DFT results

Q: What does HSE06 give for Zn substituting for Al in W2MoAl in P42/mmc (1 in 8)?
A: The density of states within about 0.4 eV of the Fermi level is 0.312 states/eV per atom.

Task: estimate the r2SCAN+SOC result for a neutral Ca vacancy in Ca2Pd9Sb4 in P-3m1 (45-atom cell).
Answer: density of states within about 0.4 eV of the Fermi level 0.461 states/eV per atom

Q: What does vdW-DF2 give for CaAgGe2 in P21/m (remark: doubtful: it includes the strain energy of another functional's geometry)?
A: The formation energy is -0.24 eV per atom.

Task: estimate the HSE06 result for the Sc2MoO6 (0 0 1) surface in P4_2/mnm, tetragonal (18.5 Å slab).
Answer: electron affinity 2.07 eV

Task: estimate the r2SCAN result for Na2B2Se7 in P-1.
Answer: theoretical widest gap near the Fermi level 1.837 eV and theoretical gap between filled and empty levels 1.837 eV

Task: estimate the r2SCAN+rVV10 result for the YTi2Co3 (1 1 0) surface in P4/mmm, tetragonal (8.4 Å slab).
Answer: surface energy 1.92 J/m²

Task: estimate the PET-MAD-S 1.6 (machine-learned potential) result for Ti2Nb3N5 in C2/m, monoclinic.
Answer: bulk modulus 275 GPa

Q: What does MACE-MPA-0 (machine-learned potential) give for NbRhNi in Amm2, orthorhombic?
A: The bulk modulus is 207 GPa.

Task: estimate the PBEsol result for Cs2AuH5 in I4mm, tetragonal.
Answer: elastic Debye temperature 127.5 K

Q: What does BEEF-vdW give for substitutional Se on the N site in Ti2AlN in P6_3/mmc, hexagonal (on 1 of 8 sublattice sites)?
A: The density of states within about 0.4 eV of the Fermi level is 0.488 states/eV per atom.

Q: What does HSE06 give for Pt substituting for W in Ba2WO5 in Pnma (1 in 4)?
A: The theoretical widest gap near the Fermi level is 2.437 eV, the theoretical gap between filled and empty levels is 0.239 eV, the net spin moment of the cell is 2 μB and the largest spin moment on one atom is 0.666 μB.
In experiments on undoped Ba2WO5 (Pnma), the band gap is 3.9 eV (powder, UV-vis diffuse reflectance).

Task: estimate the r2SCAN+rVV10 result for CdSn2S3 in Imm2, orthorhombic.
Answer: volume 25.0 Å³ per atom

Task: estimate the r2SCAN+rVV10 result for Nb2W2O11 in R-3m.
Answer: electron effective mass 0.70 electron masses

Task: estimate the r2SCAN+SOC result for the MgIn8 (0 0 1) surface in I4/mmm, tetragonal (7.3 Å slab) (remark: doubtful).
Answer: density of states within about 0.2 eV of the Fermi level 0.170 states/eV per atom

Q: What does rev-vdW-DF2 give for a neutral Se vacancy defect (next to 2 Sn and 1 Zr) in ZrSnS2Se2 in Cc, monoclinic (24-atom supercell, referenced to the pure elements) (remark: doubtful: it includes the strain energy of another functional's geometry)?
A: The formation energy is 0.93 eV.

Task: estimate the PET-OMAD-S (machine-learned potential) result for HfTa4C5 in I4/m.
Answer: formation energy -0.78 eV per atom